When PbI2 (P-62m) is calculated with GGA-PBE, the net magnetic moment is 0.0 μB per atom. We ran HSE06 on rubidium auride oxide (R-3c) and found that its computed least direct gap is 1.15 eV. We ran r²SCAN on CrP2 (C2/m) and found that its volume is 13 Å³ per atom. We ran HSE06 on Ag2BaSe2 (I4/mmm) and found that its computed least direct gap is 1.64 eV. We ran r²SCAN on CeMg3Al3C3 (R-3m) and found that its net magnetic moment is 0.0 μB per atom. We ran r²SCAN on SrTiSiO5 (C2/c) and found that its bulk modulus is 141 GPa. When LiGaSi2O6 (P21/c) is measured, the volume is 10.08 Å³/atom (273 K, diffraction). When LiGaSi2O6 (C222) is calculated with r²SCAN, the volume is 13 Å³ per atom. We ran r²SCAN on Be3P4O13 (P4_12_12) and found that its electronic permittivity by r2SCAN is 2.29. We ran r²SCAN, harmonic on thorium germanate (I4_1/amd) (element: Th) and found that its root-mean-square displacement of Th along one axis at 298 K by r2SCAN is 0.063 Å. When ScNb2B4 (Immm) is calculated with r²SCAN, the net magnetic moment is 0.0 μB per atom. When Ca3Mn3SnGe2 (P-62m) is calculated with r²SCAN, the net magnetic moment is 0.6 μB per atom. We ran GGA-PBE on KThBe2As3 (I4mm) and found that its density is 5.64 g/cm³, its energy above competing phases is 83 meV/atom, its cohesive energy is 3.92 eV/atom and its states at Fermi level is 0.19 per eV per atom.